We ran r2SCAN on Na2HgSiS3Se (Cm) and found that its volume per atom is 23.4 Å³ per atom. When Y4Au3Li (P4/mmm) is calculated with PET-OMat-S (machine-learned potential), the lowest optical-branch frequency at the BZ center (negative for an imaginary mode) is 34.82 cm-1. We ran PBEsol on Y2IrCuC (P4/mmm) and found that its lowest optical-branch frequency at the BZ center (negative for an imaginary mode) is 17.36 cm-1. When Ba4SbTe2Cl (I4/mmm) is calculated with HSE06, the volumetric mass density is 4.705 g/cm^3, the nearest-neighbor distance averaged over all atoms is 3.449 Å, the cell length a is 6.956 Å, the unit-cell parameter c is 14.03 Å and the ⟨d⟩ from the Cl site to its 6 NNs is 3.523 Å. We ran PBEsol on CoPd3 (P4/mmm) (-2% biaxial strain parallel to (001)) and found that its net spin moment is 0.68 μB per atom. Experiment gives unstrained CoPd3 (phase not stated) a saturation moment per atom of 0.84 μB. We ran BLYP on La4Ga2O (I4/mmm) and found that its electronic DOS in a window of about ±0.2 eV centered on the Fermi energy is 0.820 states/eV per atom. When CdI2-type SiS2 (P-3m1) is calculated with HSE06+D3, the volume per atom is 18.3 Å³ per atom. As measured, SiS2 (I-42d) has a volume of 21.34 Å³/atom (diffraction). When AlSc4InN6 (P3m1) is calculated with PET-OMAD-S (machine-learned potential), the volume per atom is 10.9 Å³ per atom. When In4SnO8 (C2/m) is calculated with MACE-MPA-0 (machine-learned potential), the volume per atom is 15.0 Å³ per atom. We ran HSE06 on SnSi2P3 (P1) and found that its calculated energy band gap is 0.88 eV. When Cs2SnH6 (Fm-3m) is calculated with r2SCAN+SOC, the volume per atom is 19.9 Å³ per atom. We ran r2SCAN on Mg2KGaS4 (I-42m) (constrained to the Mg2AgGaS4 lattice) and found that its low-frequency dielectric constant is 6.0. When CrNi2 (Cmcm) is calculated with r2SCAN, the electronic DOS in a window of about ±0.2 eV centered on the Fermi energy is 0.749 states/eV per atom. When VWS4 (Amm2) (on the lattice of NbWS4) is calculated with r2SCAN+D3(BJ), the electronic DOS in a window of about ±0.2 eV centered on the Fermi energy is 0.230 states/eV per atom, the spin polarization near the Fermi level is -44.73 % and the highest spin moment of any atom is 1.008 μ_B. When Al4SbN3 (Cm) is calculated with r2SCAN+D3(BJ)+SOC (remark: doubtful), the electronic DOS in a window of about ±0.4 eV centered on the Fermi energy is 0.214 states/eV per atom. When Hf3C2N (P-3m1) is calculated with LDA (VWN), the electronic DOS in a window of about ±0.2 eV centered on the Fermi energy is 0.162 states/eV per atom.